Ga2Al2AsP3 [Fmm2], +2% uniaxial strain along [010], other dimensions held
functional: PBEsol+D3(BJ)
calculated minimum direct band gap: 1.344 eV

WGeSiS6 [P2]
functional: LDA
calculated minimum direct band gap: 0.302 eV

Hf<sub>2</sub>SSe<sub>3</sub> [P3m1], -1.5% biaxial strain in the (0001) plane
functional: B3LYP
calculated minimum direct band gap: 2.296 eV
experiment: unstrained Hf2SSe3 (alloy, P-3m1): band gap 1.35 eV (300 K, optical absorption edge)

WTe2 [R3m]
functional: PBE0+SOC
calculated minimum direct band gap: 1.600 eV

Si<sub>2</sub>GeO<sub>6</sub> [C222], +1.6% biaxial strain in the (001) plane, other dimensions held
functional: HSE06@PBE
calculated minimum direct band gap: 6.452 eV

Sr<sub>3</sub>AsBi [Pm-3m], at 3 GPa
functional: HSE
calculated minimum direct band gap: 0.380 eV

TiSiC<sub>2</sub> [P3m1]
functional: r2SCAN0
calculated minimum direct band gap: 3.197 eV

CsAu<sub>3</sub>O<sub>2</sub> [P-3m1]
functional: PBE+D3
calculated minimum direct band gap: 1.954 eV

BC8 C
functional: HSE06@PBE
calculated minimum direct band gap: 3.636 eV
experiment: C (diamond, Fd-3m): smallest direct gap 7.2 eV (298 K)

SrBiS2F [P4/nmm]
functional: PBE0@PBE
remark: doubtful: the k-points may have missed a band edge, or a crossing of bands
calculated minimum direct band gap: 1.850 eV
experiment: optical gap 1.07 eV (at an unstated temperature, by optical absorption, on a powder)

InGaS2 [P-6m2]
functional: HSE06@PBE
calculated minimum direct band gap: 1.765 eV

CdCl<sub>2</sub> [R-3m], +2% biaxial strain in the (0001) plane, other dimensions held
functional: PBE+D3(BJ)
calculated minimum direct band gap: 3.491 eV
experiment: unstrained CdCl2 (R-3m): band gap 6.4 eV (single crystal, near-normal-incidence reflectance)

HfTiO<sub>4</sub> [I-4m2]
functional: GW (G₀W₀@PBE)
calculated minimum direct band gap: 4.300 eV

LuInTa2O8 [P2], +3% biaxial strain in the (001) plane
functional: rSCAN
calculated minimum direct band gap: 4.177 eV

KAsSiO [R3m]
functional: r²SCAN
calculated minimum direct band gap: 0.944 eV

FeTeSe [Pmn2<sub>1</sub>], +2% biaxial strain in the (001) plane
functional: HSE
calculated minimum direct band gap: 1.473 eV

MgCd<sub>2</sub>HgSe<sub>4</sub> [Pmm2]
functional: HSE06@PBE
calculated minimum direct band gap: 1.236 eV

K<sub>5</sub>AuPSb [P6<sub>3</sub>mc]
functional: HSE06@PBE
calculated minimum direct band gap: 1.421 eV

2H-AgAlO<sub>2</sub>, +1.5% biaxial strain in the (0001) plane
functional: GW (G₀W₀@PBEsol)
calculated minimum direct band gap: 4.112 eV

AlBAs<sub>2</sub> [R3m]
functional: HSE06@PBE
calculated minimum direct band gap: 1.200 eV

InAlAsSb [Pmm2]
functional: GGA-PBEsol
calculated minimum direct band gap: 0.182 eV

ZnTe [P6<sub>3</sub>mc]
functional: LDA
calculated minimum direct band gap: 0.847 eV
experiment: ZnTe (F-43m): band gap 2.26 eV

NaMnAs [P4/nmm], +2.4% biaxial strain in the (110) plane, other dimensions held
functional: GGA-PBE
calculated minimum direct band gap: 0.442 eV

wurtzite SiGe [P63mc]
functional: HSE06@PBE
calculated minimum direct band gap: 1.042 eV